Ag1 Cl2 K1 (No. 8)
functional: r2SCAN+D3(BJ)
remark: doubtful: it includes the strain energy of another functional's geometry
E$_{f}$: -1.3 eV/atom

C3 Si1 (No. 44), uniaxial strain ∥ [100]: +1%
functional: HSE06@PBE
theoretical lowest direct bandgap: 2.188 eV

S1 Se1 V1 (No. 186), in the MoSSe lattice
functional: PBE+D3(BJ)
net magnetization: 0.3 μ_B/atom

antiperovskite Sc$_{3}$AlC (No. 221), in the Sc$_{3}$GaC lattice
functional: DFT (PBE)
Voigt–Reuss–Hill shear modulus: 87.26 GPa
Hill-averaged Young's modulus: 206.4 GPa
single-crystal elastic constant C11: 235.4 GPa
single-crystal elastic constant C12: 45.07 GPa
single-crystal elastic constant C44: 82.34 GPa
ν (Hill average): 0.183

Bi2 O2 Se1 (No. 139), +3.6% (110) biaxial strain
functional: PET-OMAD-S (machine-learned potential)
mean atomic volume: 19 Å³/atom
lab value: unstrained Bi2 O2 Se1 (I4/mmm): volume = 18.49 Å³/atom (diffraction)

Au1 Cu2 In1 (No. 216)
functional: rVV10
mean atomic volume: 17 Å³/atom

Ba1 Hf1 O6 Sr1 Zr1 (No. 47)
functional: r2SCAN meta-GGA
theoretical bandgap: 4.0 eV

As4 B1 In4 P1 (No. 107)
functional: rSCAN
remark: doubtful
DOS near E$_{F}$ (about ±0.2 eV): 0.364 states/eV per atom

tetragonal SiS$_{2}$ (No. 122), in the GeS$_{2}$ lattice
functional: GW (G₀W₀@PBE)
theoretical bandgap: 4.3 eV

EuFe6Sn6 (Cmcm)
functional: PBE+U
unit cell dimension a: 9.058 angstrom
b-axis lattice constant: 18.85 angstrom
cell parameter along the c axis: 5.436 angstrom

Hf2 S1 Se4 Te3 Zr2, two-dimensional structure, ε$_{xx}$ = +2%, other strain components zero, x ∥ shortest lattice vector
functional: HSE06 hybrid DFT
remark: doubtful: the step to a band edge, which was taken from another method's bands, may not hold here
theoretical bandgap: 0.3 eV

KNaGe7 (P3m1)
functional: PET-OMat-S (machine-learned potential)
incompressibility: 38 GPa

Fe1 Ni2 Pt1 (No. 12)
functional: MACE-MPA-0 (machine-learned potential)
incompressibility: 199 GPa

Cr1 La2 O4 (No. 139)
functional: AM05
remark: doubtful: it includes the strain energy of another functional's geometry
E$_{f}$: -2.8 eV/atom

As1 Cl1 Mg2 (No. 160)
functional: PBE+D3
mean atomic volume: 26 Å³/atom

body-centered cubic Ni
functional: DFT (PBEsol)
remark: doubtful: the cell is unstable against strain in DFT
single-crystal elastic constant C11: 162.9 GPa
single-crystal elastic constant C12: 246.2 GPa
single-crystal elastic constant C44: 171.4 GPa